According to BEEF-vdW, Ca3ScNSb2 (Immm) (+0.5% uniaxial strain along [010]) has an average volume per atom of 25 Å3/atom.
At the r²SCAN level, Ba₄SiGe₃ (Cm, #8) (+0.8% uniaxial deformation along [010]) shows an average volume per atom of 33 Å3/atom.
At the HSE12 level, calcium lanthanum cobalt arsenide (CaLaCo₄As₄) (P4/mmm, #123) (remark: doubtful) shows an average volume per atom of 19 Å3/atom.
At the PET-OMat-S (machine-learned potential) level, Nb₂CoLaO₇Br (P4/mmm, #123) (ε_biax = -0.75% in the (001) plane) shows an average volume per atom of 15 Å3/atom.
According to PET-MAD-S 1.6 (machine-learned potential), ZnP2 (Pna21) (at 20 GPa) has an average volume per atom of 16 Å3/atom. Experiment gives ZnP2 (P41212) at ambient pressure a volume of 19.99 Å³/atom (diffraction).
According to rev-vdW-DF2, Bi₂S₂Te (R3m, #160) has an average volume per atom of 29 Å3/atom.
At the SevenNet-0 (machine-learned potential) level, GaTaO4 (Immm) shows an average volume per atom of 11 Å3/atom.
At the HSE06 level, AlNaGeSe₄ (I-4, #82) shows an average volume per atom of 27 Å3/atom.
At the PET-MAD-S 1.6 (machine-learned potential) level, Na2SiS3 (Cmc21) shows an average volume per atom of 24 Å3/atom.
According to r²SCAN, intermetallic Ta₃Hf₄ (I4/mmm, #139) has an average volume per atom of 20 Å3/atom.
At the PBEsol level, Ta7Co (Pm-3) shows an average volume per atom of 17 Å3/atom.
At the PET-MAD-S 1.6+D3(BJ) (machine-learned potential) level, LiClF₆ (R-3, #148) shows an average volume per atom of 13 Å3/atom.